Simulation summary

[GFN1-xTB (tight binding)] Ga4Al3PAs6 (R3m), P = 1.5 GPa: V/N = 22.3 A^3/atom
[DFT-PBEsol] ZrW2MoN4 (P2/m): V/N = 10.4 A^3/atom
[DFT-PBE] SnSiO4 (P2), -1% biaxial strain in the (001) plane: V/N = 15.3 A^3/atom
[DFT-PBEsol] Co2FeCd (P4/mmm): V/N = 12.7 A^3/atom
[rev-vdW-DF2] rocksalt ScSb (Fm-3m): V/N = 25.5 A^3/atom; vs experiment: volume 25.05 Å³/atom (diffraction)
[DFT-PBEsol] SnNiPF (P4/mmm): V/N = 16.4 A^3/atom
[PET-OMAD-S (machine-learned potential)] TaVN2 (P-6): V/N = 10.1 A^3/atom
[DFT-PBEsol] Ga2AlP3 (P3m1), under uniaxial strain of -1% in the [0001] direction: V/N = 20.1 A^3/atom
[GFN1-xTB (tight binding)] wurtzite AlAs: V/N = 21.7 A^3/atom; vs experiment: AlAs (F-43m): volume 22.67 Å³/atom (diffraction)
[DFT-PBEsol] InGa4AlP6 (R3), biaxially strained by -1% in the (0001) plane: V/N = 20.6 A^3/atom
[GFN1-xTB (tight binding)] 2H-InAs: V/N = 28.1 A^3/atom; vs experiment: InAs (F-43m): volume 27.79 Å³/atom (diffraction)
[DFT (LDA)] Ge2Ga2O5 (P-3m1): V/N = 11.4 A^3/atom
[SevenNet-0 (machine-learned potential)] Hf2Si2PI (P4mm), under uniaxial strain of -1% in the [001] direction (remark: doubtful: it relaxed to a cell whose proportions differ from the given one's by over 8%): V/N = 20.5 A^3/atom
[PBE+D3(BJ)] PbZnSiS4 (R3m), P = 1.5 GPa: V/N = 21.2 A^3/atom
[r2SCAN+rVV10] Re2WMoTe8 (Pm): V/N = 26.0 A^3/atom
[DFT (LDA)] rutile TiO2 (P4_2/mnm), biaxially strained by +2.4% in the (001) plane: V/N = 10.4 A^3/atom; vs experiment: unstrained TiO2 (P42/mnm): volume 10.41 Å³/atom (diffraction)
[r2SCAN+rVV10] Ge2InTaO6 (P4/mmm): V/N = 13.1 A^3/atom
[SevenNet-0 (machine-learned potential)] Sr2MnO4 (I4/mmm), P = 6 GPa: V/N = 12.7 A^3/atom; vs experiment: Sr2MnO4 (I4/mmm) at ambient pressure: volume 12.80 Å³/atom (diffraction)
[MEAM (force field)] FeAl (Pm-3m), biaxially strained by -1.2% in the (001) plane: V/N = 12.4 A^3/atom; vs experiment: unstrained FeAl (Pm-3m): volume 12.32 Å³/atom (diffraction)
[SevenNet-0 (machine-learned potential)] Na4Cl3Br (P4/mmm): V/N = 22.3 A^3/atom
[DFT-PBEsol] RuIr2NbO8 (Cmm2), +0.5% biaxial strain in the (001) plane: V/N = 10.9 A^3/atom
[DFT-PBEsol] InGaS3 (R32): V/N = 19.9 A^3/atom
[DFT-r2SCAN] AlP (P-6m2): V/N = 16.6 A^3/atom
[PET-OMat-S (machine-learned potential)] YZnSi (P-62m): V/N = 19.3 A^3/atom